{"formula": "C15 GdPt2", "xc": "DFT-PBE", "V/N [Å³/atom]": 19, "experiment": "volume 18.54 Å³/atom (diffraction)"}
{"formula": "orthorhombic CsCuBeS2", "sg": "Cmme, no. 67", "xc": "DFT (r2SCAN)", "formation energy [eV per atom]": -1.0}
{"formula": "hexagonal LiB2", "sg": "P6/mmm, no. 191", "xc": "DFT (r2SCAN)", "magnetic moment per atom [Bohr magnetons per atom]": 0.0}
{"formula": "tetragonal MgRuVO6", "sg": "P-42_1m, no. 113", "xc": "DFT (r2SCAN)", "volumetric mass density [g/cm³]": 4.86, "formation energy ΔEcp relative to the most competing phases [meV atom⁻¹]": 70, "cohesive energy (E_coh) [eV per atom]": 5.34}
{"formula": "ScCo2", "sg": "Fd-3m", "xc": "DFT (r2SCAN)", "volumetric mass density [g/cm³]": 6.60, "formation energy ΔEcp relative to the most competing phases [meV atom⁻¹]": -49, "cohesive energy (E_coh) [eV per atom]": 4.77, "density of states at the Fermi level [per eV per atom]": 0.98}
{"formula": "cubic Rb3VO4", "sg": "I-43m, no. 217", "xc": "DFT (r2SCAN)", "highest Γ-point phonon frequency without LO–TO splitting [cm-1]": 809}
{"formula": "ZrCo", "sg": "Cmcm", "case": "no spin", "xc": "DFT (r2SCAN)", "volumetric mass density [g/cm³]": 7.77, "cohesive energy (E_coh) [eV per atom]": 5.38, "density of states at the Fermi level [per eV per atom]": 0.94, "experiment": "ZrCo (Pm-3m): density 7.7 g/cm³"}
{"formula": "orthorhombic CsBiHf2O6", "sg": "Pmc2_1, no. 26", "case": "compare: mixture", "xc": "RPBE against the same mixture", "RPBE reaction energy for formation from the competing phases [meV atom⁻¹]": 43}
{"formula": "CaTaSiO5", "sg": "C2/c", "xc": "DFT (r2SCAN)", "volumetric mass density [g/cm³]": 5.54, "formation energy ΔEcp relative to the most competing phases [meV atom⁻¹]": 115, "cohesive energy (E_coh) [eV per atom]": 6.68}
{"formula": "triclinic P2I7O6Cl5", "sg": "P1, no. 1", "xc": "hybrid DFT (HSE06)", "theoretical band gap Eg [eV]": 2.5}
{"formula": "Ta8TeBr", "sg": "Amm2", "xc": "r2SCAN+rVV10", "volumetric mass density [g/cm³]": 13.69, "formation energy ΔEcp relative to the most competing phases [meV atom⁻¹]": 83, "cohesive energy (E_coh) [eV per atom]": 7.21, "density of states at the Fermi level [per eV per atom]": 0.79}
{"formula": "orthorhombic TlAgS", "sg": "Cmme, no. 67", "xc": "optB86b-vdW", "V/N [Å³/atom]": 25}
{"formula": "trigonal PaOF3", "sg": "P3, no. 143", "xc": "r2SCAN+rVV10", "formation energy [eV per atom]": -3.9}
{"formula": "tetragonal W4FeCoB4", "sg": "P4/m, no. 83", "xc": "r2SCAN with spin-orbit coupling in second variation", "r2SCAN m_orb at the site with the largest local moment [μ_B]": 0.116}
{"formula": "tetragonal Y2TiWO8", "sg": "I-4, no. 82", "xc": "r2SCANh", "V/N [Å³/atom]": 12}
{"formula": "orthorhombic CsHgInF6", "sg": "Pmmm, no. 47", "xc": "r2SCAN+rVV10", "V/N [Å³/atom]": 21}
{"formula": "monoclinic K3TaSnAs4", "sg": "P2_1, no. 4", "xc": "hybrid DFT (HSE06)", "theoretical band gap Eg [eV]": 1.4}
{"formula": "orthorhombic CuMnTeI", "sg": "I2_12_12_1, no. 24", "xc": "hybrid DFT (HSE06)", "theoretical band gap Eg [eV]": 2.6}
{"formula": "orthorhombic NaNiCl4", "sg": "Fdd2, no. 43", "xc": "DFT (r2SCAN)", "V/N [Å³/atom]": 22}
{"formula": "cubic KTaF6", "sg": "F-43m, no. 216", "xc": "r2SCAN+rVV10", "bulk elastic modulus [GPa]": 11}
{"formula": "orthorhombic CsLiMgSn", "sg": "Pmn2_1, no. 31", "xc": "hybrid DFT (HSE06)", "theoretical band gap Eg [eV]": 0.5}
{"formula": "triclinic BaGa2SnSe6", "sg": "P1, no. 1", "xc": "hybrid DFT (HSE06)", "theoretical direct gap Eg^dir [eV]": 2.17, "experiment": "BaGa2SnSe6 (trigonal, R3): band gap 1.95 eV"}
{"formula": "tetragonal CaAl2Se4", "sg": "I-4, no. 82", "case": "start: r²SCAN", "xc": "GW (G0W0@r2SCAN)", "theoretical band gap Eg [eV]": 4.7}
{"formula": "orthorhombic RbNaSe3", "sg": "Cmc2_1, no. 36", "case": "nonmagnetic calculation", "xc": "r2SCAN+rVV10", "formation energy [eV per atom]": -0.9}